Compound  Space group  Case  Method  Remark  Calculated band gap [eV]  lab value
rhombohedral NbPb2Ru3V  R3m, rhombohedral  -  TPSS  -  0.00  -
rhombohedral Ga2Mo3Ru3  R3m, rhombohedral  +3% biaxial strain in the (0001) plane  DFT (r2SCAN)  -  0.00  -
ZrSnSe2Te2  P-3m1  on the lattice of ZrPtSe2Te2  HSE06+D3(BJ)  -  0.00  -
rhombohedral Ga3Rh4Zr  R-3m, rhombohedral  +2% biaxial strain in the (0001) plane  DFT (r2SCAN)  -  0.00  -
tetragonal Co2Fe9Mn  P4/mmm, tetragonal  -  DFT (r2SCAN)  doubtful: it relaxed to a cell whose proportions differ from the given one's by over 8%  0.00  -
Sc3C2Ge  P63/mmc  -  DFT-LDA  -  0.00  -
monoclinic In2Se3Sn  P2_1/m, monoclinic  -  hybrid DFT (HSE06)  -  0.00  -
triclinic CaGeO7SiZr  P1, triclinic  -2.4% biaxial strain in the (001) plane  hybrid DFT (HSE06)  -  6.52  -
Fe3MnNi12  P4/mmm  -  hybrid DFT (HSE06)  -  0.00  -
β-GaS  -  -  HSE06+D3  -  2.54  band gap = 2.5 eV
tetragonal ordered LaSbO2I1.5Br0.5  I4mm, tetragonal  -  HSE06+D3  -  1.98  -
Co2AgSn4  R-3m  -  hybrid DFT (HSE06)  -  0.00  -
cubic Pd  Fm-3m, cubic  +1.5% biaxial strain in the (111) plane  LAK  -  0.00  unstrained Pd (Fm-3m): band gap = 0 eV (a metal, no gap)
monoclinic Ag3AsSSe3  Cm, monoclinic  -  DFT (PBEsol)  -  0.00  -
cubic ordered Rb0.25Li0.75TaO3  Im-3, cubic  -  DD-r2SCANH  -  4.81  -
C4H12F4O2Se2Sn2  P-1  -1.2% uniaxial strain along [100]  HSE06+D3  -  4.76  -
rhombohedral Lu2S3  R-3m, rhombohedral  -  vdW-DF-C09  -  2.05  Lu2S3 (corundum, R-3c): band gap = 3.18 eV
AgSnSb  P3m1  -  DFT (PBEsol)  -  0.00  -
monoclinic ordered Al2SiSe0.5S0.5  C2, monoclinic  -  PBE0  -  2.37  -
monoclinic ordered In0.75Ga0.25Se0.75S0.25  Cm, monoclinic  +2% biaxial strain in the (100) plane, other dimensions held  rev-vdW-DF2  doubtful: the gap is so narrow that the bands may be crossed or inverted  0.12  -
trigonal Bi2MgO6  P-31m, trigonal  -  hybrid DFT (HSE06)  doubtful: two programs disagree under PBEsol  2.07  Bi2MgO6 (P42/mnm): optical gap = 1.8 eV (at an unstated temperature, on a degenerate n-type polycrystal)
BaCaAg4Ge2S8  P222  -  rev-vdW-DF2  -  0.34  -
CuAu-ordered Ga2PAs  P-4m2  -2% biaxial strain in the (001) plane  HSE06@PBE  -  1.64  unstrained Ga2PAs (alloy, F-43m): band gap = 2.0 eV (300 K)
trigonal BaK2MnO8V2  P-3m1, trigonal  -  DFT (r2SCAN)  -  2.20  -
trigonal Co8TaTiW2  P3m1, trigonal  -  PBEsol+DMFT  -  0.00  -
GeSi4C2  R3m  +1% biaxial strain in the (0001) plane  rev-vdW-DF2  -  0.00  -
orthorhombic ordered In0.25Ga0.75As0.25P0.25Sb0.5  I2_12_12_1, orthorhombic  -  GW (G0W0 from r2SCAN)  -  0.71  -
trigonal Bi4CuIn2Pd  P3m1, trigonal  -  DFT (PBEsol)  -  0.00  -
B20 PtAl  P213  -  sX-LDA  -  0.00  band gap = 0 eV (cubic chiral B20 (FeSi type), metallic, no gap)
fcc Ar  Fm-3m  -  sX-LDA  -  9.64  band gap = 14.17 eV (solid, Wannier exciton series limit, exciton absorption spectra)
NbNi  P4/mmm  on the lattice of NbPd  AM05  -  0.00  -
anatase TiO2  I41/amd  +1% biaxial strain in the (001) plane  PBEsol+U  -  2.35  unstrained TiO2 (anatase, I41/amd): band gap = 3.2 eV (bulk value)